First-principles data

- diamond (C): GGA-PBEsol computed electronic band gap 4.03 eV; vs expt.: band gap 5.5 eV (diamond)
- TaNbV2O10 (Pm): GGA-PBE mixing energy relative to TaVO5 and NbVO5 in the P2/m structure 0.265 meV atom⁻¹
- RbKBa3Sr3 (Pm): r²SCAN electronic density of states near the Fermi level (within about 0.4 eV) 1.354 states/eV per atom, mixing energy relative to RbKBa6 and RbKSr6 in the P-6m2 structure -1.581 meV atom⁻¹
- Sb2S3, isolated sheet: GGA-PBEsol lattice constant a 3.773 Å, b-axis length 13.89 Å, vertical height h between the lowest and highest atoms 6.574 Å
- (11-20) FeCoPt surface (P3m1), 5.3 Å thick film: GGA-PBEsol magnetic moment per atom 1.66 μB/atom
- HfSeS (P3m1), Al substituting for Hf (site 1 of 2), 1 in 8: HSEsol computed HOMO-LUMO energy gap ΔEHL 0.000 eV
- (010) RbKLa2Te4 surface (C2/m), 7.1 Å thick film: vdW-DF-cx IP 3.87 eV
- Ga3AlAs4 (Cm), (010) surface, 4.1 Å film: AM05 electron affinity χ 3.42 eV
- Si4GeC3 (P-43m), phosphorus dopant on a silicon site (P_Si), x_P = 25%: GGA-PBEsol lattice constant a 4.633 Å, average of the 4 shortest interatomic distances from the doping site 1.978 Å, volume change per atom -2.010 %
- α-SnS (Pnma): revPBE (remark: doubtful: it includes the strain energy of another functional's geometry) formation enthalpy -0.39 eV per atom; vs expt.: formation enthalpy -24 kcal/mol, or -0.52 eV/atom (298 K)
- GeSe2 (Fdd2): GGA-PBE lattice constant a 11.75 Å, b-axis length 24.20 Å, unit cell dimension c 8.636 Å, theoretical density 3.742 g/cm^3, average nearest-neighbour interatomic distance 2.397 Å, mean Se–neighbor distance (2 nearest neighbors) 2.400 Å; vs expt.: GeSe2 (orthorhombic): density 4.345 g/cm³
- SnTe2 (Pa-3), (001) surface, 11.2 Å film: LDA (remark: doubtful) E_vac − EF 4.37 eV
- (110) B2 AuMg surface, 18.4 Å thick film: PBE+D3(BJ) electronic density of states near the Fermi level (within about 0.2 eV) 0.324 states/eV per atom
- (001) GaNbO4 surface (C2/m), 6.3 Å thick film: r²SCAN computed electronic band gap 4.20 eV
- ZnS (R3m), neutral zinc-site vacancy (V_Zn) (site 1 of 4), 32-site supercell: LAK (remark: doubtful: the moment doesn't fit the electron count, so bands are partly filled on this k-mesh) computed largest spacing between adjacent energy levels near the Fermi level 3.187 eV, computed HOMO-LUMO energy gap ΔEHL 0.000 eV; vs expt.: undoped ZnS (zincblende, F-43m): band gap 3.8 eV (direct)
- L12 PdAu3 (Pm-3m): GGA-PBE electronic density of states near the Fermi level (within about 0.4 eV) 0.384 states/eV per atom, arithmetic mean of the Voigt and Reuss shear moduli 23.12 GPa, Young's modulus E in the Hill approximation 65.90 GPa, mixing energy relative to Pd and Au in the Fm-3m structure -74.39 meV atom⁻¹, νH 0.425, longitudinal acoustic velocity (polycrystalline average) 3.256 km s⁻¹
- Sn4Se3S (Pm-3m): SevenNet-0 (machine-learned potential) formation enthalpy -0.42 eV per atom
- LiSi2N3 (Cmc21), (110) surface, 4.6 Å film: GGA-PBEsol IP 5.24 eV
- β-GaS (P63/mmc), sheet, 1 layer: PBE0@PBE IP 7.16 eV; vs expt.: GaS (P63/mmc): ionisation energy 6.5 eV (ultraviolet photoemission in ultrahigh vacuum)
- FeScO3 (R32), neutral oxygen-site vacancy (V_O) (next to 2 Fe), 40-site supercell, all Δμ = 0 relative to the elemental phases: GGA-PBEsol formation energy 4.31 eV
- L10 NiFe (P4/mmm): CHGNet 0.3.0 (machine-learned potential) cell volume per atom 11.2 Å³ per atom; vs expt.: volume 11.49 Å³/atom (diffraction)
- Ge3Si (C2/m), bismuth dopant on a germanium site (Bi_Ge) (site 3 of 3), x_Bi = 16.7%: GGA-PBEsol computed HOMO-LUMO energy gap ΔEHL 0.000 eV
- MnCo4Ni3 (P-4m2): GGA-PBEsol (remark: doubtful: it includes the strain energy of another functional's geometry) formation enthalpy 0.03 eV per atom
- (10-10) Zr2NbN3 surface (P-3m1), 8.3 Å thick film: GGA-PBEsol surface formation energy 2.72 J/m²